Simulation summary

cubic GaCsO2 (Fd-3m)
functional: PBEsol
volume: 18.5 Å³ per atom

tetragonal BiO2 (bismuth dioxide) (I41/amd)
functional: r2SCAN
volume: 17.6 Å³ per atom
observed: BiO2 (P21/m): volume 23.80 Å³/atom (298 K, diffraction)

rhombohedral Fe4Pt3 (R3)
functional: PET-OMat-S (machine-learned potential)
volume: 13.8 Å³ per atom

rhombohedral CoPtO2 (R-3m), ε_[0001] = +1.5%, uniaxial
functional: PET-OMAD-S (machine-learned potential)
volume: 10.1 Å³ per atom

Fe2PtNi5 (Cmmm), +1.5% biaxial strain in the (001) plane
functional: PBEsol
volume: 11.4 Å³ per atom

CuCdGaS3 (Cc), P1 order with 71% unlike pairs
functional: r2SCAN
volume: 20.7 Å³ per atom

hexagonal Al2TaTi3N2 (P-6m2)
functional: r2SCAN
volume: 13.3 Å³ per atom

tetragonal FeRuCaGe2 (I-4m2)
functional: LDA
volume: 16.4 Å³ per atom

Nb6WSi (Pm-3)
functional: HSE06
volume: 17.0 Å³ per atom

cubic Mo3ReO12 (Im-3m)
functional: PBEsol
volume: 13.5 Å³ per atom

hexagonal GaMn6Ge (P-6m2)
functional: HSE06
volume: 16.6 Å³ per atom

Cu2SnTe3 (Cmc21), -2% biaxial strain in the (001) plane
functional: MACE-MPA-0 (machine-learned potential)
volume: 28.8 Å³ per atom

AgCd2GaTe4 (Pm)
functional: LDA
volume: 31.1 Å³ per atom

rhombohedral Ga3Zn3Cd2 (R32), ε_biax = +2% in the (0001) plane
functional: HSE06
volume: 18.8 Å³ per atom

Hf3Ta2SbN6 (P3m1)
functional: PBEsol
volume: 11.8 Å³ per atom

tetragonal Ca2RuO4 (dicalcium ruthenate) (I4/mmm)
functional: PBEsol
volume: 12.3 Å³ per atom
observed: Ca2RuO4 (Pbca): volume 12.69 Å³/atom (diffraction)

Rb3TaSeTe3 (R3m)
functional: PBEsol
volume: 40.0 Å³ per atom

Sr2SiGeH12 (R-3m), -1.2% biaxial strain in the (0001) plane
functional: r2SCAN
volume: 9.8 Å³ per atom

Pd4Cu3Sn2 (C2/m), +1% biaxial strain in the (100) plane
functional: PBEsol
volume: 14.9 Å³ per atom

hexagonal CoTiGe (P63/mmc)
functional: LDA
volume: 12.7 Å³ per atom

monoclinic Ni2PdZrSi4 (Pm)
functional: SevenNet-l3i5 (machine-learned potential)
volume: 14.1 Å³ per atom

A15 AuTa3
functional: LDA
volume: 16.9 Å³ per atom
observed: volume 17.78 Å³/atom (diffraction)

cubic BN (boron nitride) (F-43m), ε_biax = +2% in the (111) plane
functional: PET-OMat-S (machine-learned potential)
volume: 6.2 Å³ per atom
observed: unstrained BN (F-43m): volume 5.91 Å³/atom (diffraction)

InAl4P4Sb (Imm2)
functional: PBEsol
volume: 22.9 Å³ per atom

hexagonal Mn3Si (trimanganese silicide) (P63/mmc)
functional: LDA
remark: not the ground state; doubtful
volume: 10.3 Å³ per atom
observed: Mn3Si (Fm-3m): volume 11.67 Å³/atom (diffraction)

tetragonal GaAl2Mg (I-4m2)
functional: PBEsol
volume: 17.4 Å³ per atom

cubic PdScLiGe (P-43m)
functional: PBEsol
volume: 16.0 Å³ per atom

tetragonal Ge2Sn2STe3 (P4mm)
functional: PBEsol
volume: 27.0 Å³ per atom

cubic NpS (neptunium monosulfide) (Pm-3m)
functional: HSE06
volume: 20.5 Å³ per atom

In4AsSb3 (Pc)
functional: PBEsol
volume: 33.0 Å³ per atom

hexagonal NaBr (sodium bromide) (P63/mmc), under an applied pressure of 3 GPa
functional: CHGNet 0.3.0 (machine-learned potential)
volume: 28.8 Å³ per atom
observed: NaBr (Fm-3m) at ambient pressure: volume 26.65 Å³/atom (305 K, diffraction)

MgMnSe2 (P4/mmm), at 10 GPa
functional: r2SCAN
remark: not the ground state
volume: 18.2 Å³ per atom